Calculated properties

crystal  space group  case  measured  functional  remark  result
orthorhombic VTa3P4  #25  -  -  PET-OMat-S (machine-learned potential)  -  min. optical phonon freq. at Γ (imag. as negative) 115.2 1/cm
trigonal VSnSe4  #164  -  -  PBE+D3(BJ)  -  mean density of states in a window of roughly ±0.2 eV centred on E_F 0.440 states/eV per atom; spin polarisation of the electronic states near the Fermi level 69.60 %; largest local spin magnetic moment μ_spin 1.328 Bohr magnetons
Bi2IBr  Cm  +1.5% shear strain between [100] and [010]  BiBr0.5I0.5 (alloy, C2/m): band gap = 0.1 eV (77 K, laser ARPES on cleaved)  HSE06@PBE  -  theoretical direct band gap 0.829 eV
cubic perovskite YAlO3  #221  -  YAlO3 (perovskite, Pnma): formation enthalpy = -1813.4 kJ/mol (298 K)  PBE  -  formation energy from the elements -3.15 eV atom⁻¹
gamma-Fe2SiO4  #227  -  formation enthalpy = -1471 kJ/mol (γ, 298 K)  PBEsol  -  formation energy from the elements -1.78 eV atom⁻¹
rhombohedral KBiTe2  #166  +1.6% biaxial strain in the (0001) plane, other dimensions held  -  PBE  doubtful  average high-frequency dielectric constant 11.44; polarization-averaged long-wavelength refractive index 3.383
tetragonal LiBeAs  #129  +2% uniaxial strain along [100], other dimensions held  -  PBE0@PBE  -  theoretical direct band gap 2.455 eV
cubic SrSn3Te4  #221  -  -  rSCAN  -  average volume per atom 33.9 Å³/atom
TiN  -  +1% uniaxial strain along [110], other dimensions held  -  r²SCAN  -  mean density of states in a window of roughly ±0.2 eV centred on E_F 0.420 states/eV per atom; avg. Fermi velocity v_F 7.102 10⁵ m/s; energy relative to the unstrained structure 1.427 meV/atom; σ_uniaxial (tensile > 0) 5.346 GPa
InYAlN3  P21  -  -  HSE06  -  theoretical band gap 3.21 eV
SnSSe  -  two-dimensional crystal, -0.8% biaxial strain in its plane  -  PBE  doubtful  EA 5.63 eV
tetragonal WSnO4  #123  +2.4% biaxial strain in the (110) plane, other dimensions held  unstrained WSnO4 (β, P213): optical gap = 2.91 eV (powder, microcubes)  PBE  -  theoretical band gap 0.00 eV